{"compound": "rhombohedral Cd1 P8 Sn3", "space_group": "R-3", "method": "anisotropic Eliashberg theory in r2SCAN", "anisotropic Eliashberg Tc (r2SCAN) [K]": 0.0}
{"compound": "orthorhombic Au1 La2 Rh2", "space_group": "Cmmm", "method": "anisotropic Eliashberg theory in r2SCAN", "anisotropic Eliashberg Tc (r2SCAN) [K]": 2.6}
{"compound": "cubic Al1 La3", "space_group": "Pm-3m", "method": "anisotropic Eliashberg theory in r2SCAN", "anisotropic Eliashberg Tc (r2SCAN) [K]": 15.6, "experimental value": "superconducting temperature = 6.06 K (roughly, by heat capacity, on a single crystal)"}
{"compound": "Hf2Cu", "space_group": "I4/mcm", "method": "anisotropic Eliashberg theory in r2SCAN", "anisotropic Eliashberg Tc (r2SCAN) [K]": 8.0}
{"compound": "monoclinic Au1 Rh1 Th2", "space_group": "P21/m", "method": "anisotropic Eliashberg theory in r2SCAN", "anisotropic Eliashberg Tc (r2SCAN) [K]": 0.8}
{"compound": "cubic H6 Na1 Rh1 Sc1", "space_group": "F-43m", "method": "anisotropic Eliashberg theory in r2SCAN", "anisotropic Eliashberg Tc (r2SCAN) [K]": 2.1}
{"compound": "Mg9AgSi5", "space_group": "I-4", "method": "anisotropic Eliashberg theory in r2SCAN", "anisotropic Eliashberg Tc (r2SCAN) [K]": 0.0}
{"compound": "trigonal Li1 Nb2 Se4", "space_group": "P-3m1", "method": "anisotropic Eliashberg theory in r2SCAN", "anisotropic Eliashberg Tc (r2SCAN) [K]": 9.1}
{"compound": "tetragonal Ge2 Rh2 Th1", "space_group": "I4/mmm", "method": "anisotropic Eliashberg theory in r2SCAN", "anisotropic Eliashberg Tc (r2SCAN) [K]": 1.2}
{"compound": "L11 PtCu", "space_group": "R-3m", "method": "anisotropic Eliashberg theory in r2SCAN", "anisotropic Eliashberg Tc (r2SCAN) [K]": 0.0}
{"compound": "trigonal Th2CH3", "space_group": "P-3m1", "method": "anisotropic Eliashberg theory in r2SCAN", "anisotropic Eliashberg Tc (r2SCAN) [K]": 15.7}
{"compound": "orthorhombic La4 Pt1 Zn1", "space_group": "Pmn21", "method": "anisotropic Eliashberg theory in r2SCAN", "anisotropic Eliashberg Tc (r2SCAN) [K]": 4.8}
{"compound": "TiCu2Hg", "space_group": "Fm-3m", "method": "anisotropic Eliashberg theory in r2SCAN", "anisotropic Eliashberg Tc (r2SCAN) [K]": 0.1}
{"compound": "orthorhombic C4 Y1", "space_group": "Cmcm", "method": "anisotropic Eliashberg theory in r2SCAN", "anisotropic Eliashberg Tc (r2SCAN) [K]": 0.0}
{"compound": "Nb4CoSi", "space_group": "P4/mcc", "method": "anisotropic Eliashberg theory in r2SCAN", "anisotropic Eliashberg Tc (r2SCAN) [K]": 6.4, "experimental value": "superconducting temperature = 6 K"}
{"compound": "cubic Al1 Nb12 Sb2 Si1", "space_group": "Fm-3", "method": "anisotropic Eliashberg theory in r2SCAN", "anisotropic Eliashberg Tc (r2SCAN) [K]": 18.7}
{"compound": "tetragonal Cd2 Si2 Sr1", "space_group": "I4/mmm", "method": "anisotropic Eliashberg theory in r2SCAN", "anisotropic Eliashberg Tc (r2SCAN) [K]": 0.3}
{"compound": "Ba4Pt3Si", "space_group": "Amm2", "method": "anisotropic Eliashberg theory in r2SCAN", "anisotropic Eliashberg Tc (r2SCAN) [K]": 0.9}
{"compound": "YScRu2Rh2", "space_group": "Imm2", "method": "anisotropic Eliashberg theory in r2SCAN", "anisotropic Eliashberg Tc (r2SCAN) [K]": 2.8}
{"compound": "ScZr", "space_group": "P4/mmm", "method": "anisotropic Eliashberg theory in r2SCAN", "anisotropic Eliashberg Tc (r2SCAN) [K]": 5.6}
{"compound": "cubic Al1 Nb6 Te1", "space_group": "F4132", "method": "anisotropic Eliashberg theory in r2SCAN", "anisotropic Eliashberg Tc (r2SCAN) [K]": 12.4}
{"compound": "cubic Cu1 H3 Li1", "space_group": "Pm-3m", "method": "anisotropic Eliashberg theory in r2SCAN", "anisotropic Eliashberg Tc (r2SCAN) [K]": 19.6}
{"compound": "hexagonal In1 La1 Pt1", "space_group": "P-62m", "method": "anisotropic Eliashberg theory in r2SCAN", "anisotropic Eliashberg Tc (r2SCAN) [K]": 1.6}
{"compound": "TiCu2P", "space_group": "Cmcm", "method": "anisotropic Eliashberg theory in r2SCAN", "anisotropic Eliashberg Tc (r2SCAN) [K]": 2.0}